Computed values

* beta-quartz silica: vdW-DF2 mean atomic volume 14.4 Å^3/atom; vs lab value: volume 13.23 Å³/atom (diffraction)
* ScZnInO4 (R3m): DFT (PBEsol) CBM effective mass 0.26 m_0
* Mo2WTaN2 (P2_1/m), -1.5% uniaxial strain parallel to [100]: DFT (PBEsol) D(E) averaged from about 0.4 eV below to about 0.4 eV above E_F 0.324 states/eV per atom, uniaxial stress (+ tensile, − compressive) -6.066 GPa
* V3Li2O4F4 (Pm): PBE+U largest local spin magnetic moment μ_spin 1.900 Bohr magnetons
* rutile tin dioxide (P4_2/mnm): DFT-LDA direction-averaged hole mass m_h (harmonic mean) 1.361 m_0
* InAlSc4N6 (C2/m): r2SCAN meta-GGA (remark: doubtful: it includes the strain energy of another functional's geometry) formation energy per atom -1.63 eV/atom
* tin antimonide (P6/mmm): DFT (PBEsol) mean atomic volume 27.4 Å^3/atom; vs lab value: SnSb (Fm-3m): volume 28.79 Å³/atom (diffraction)
* ordered In0.5Ga0.5AlO3 (R3), -2.4% uniaxial strain parallel to [0001]: DFT (PBEsol) (remark: doubtful) direction-averaged hole mass m_h (harmonic mean) 1.657 m_0
* InAlO3 (P63/mmc), on the lattice of InGaO3: DFT (PBEsol) average distance from each atom to its closest neighbor 1.977 angstrom, average Al-site bond length (5 nearest neighbors) 1.920 angstrom
* PdPtSi2 (Cc): PET-OMat-S (machine-learned potential) formation energy per atom -0.60 eV/atom
* GeSi3 (P3m1): GFN1-xTB (tight binding) elastic constant C44 32.01 GPa
* t-hafnium oxide, under biaxial strain of +2.25% in the (001) plane: DFT-LDA mean atomic volume 10.9 Å^3/atom; vs lab value: unstrained HfO2 (P21/c): volume 11.53 Å³/atom (diffraction)
* In3PSb2 (Fmm2): DFT (PBE) (remark: doubtful: the cell's symmetry or starting geometry may have kept it from a lower structure) mean atomic volume 26.6 Å^3/atom
* MoReO6 (Pmm2), -1.5% uniaxial strain parallel to [010]: DFT (PBEsol) D(E) averaged from about 0.2 eV below to about 0.2 eV above E_F 0.150 states/eV per atom, uniaxial stress (+ tensile, − compressive) -8.053 GPa
* alpha-lithium gallate: HSE06@PBE calculated E_g 5.74 eV; vs lab value: LiGaO2 (orthorhombic, Pna21): band gap 5.6 eV
* ZnAgMn6N2 (P4/mmm): DFT (PBE) D(E) averaged from about 0.2 eV below to about 0.2 eV above E_F 0.779 states/eV per atom, near-E_F spin polarization -18.63 %, largest local spin magnetic moment μ_spin 2.599 Bohr magnetons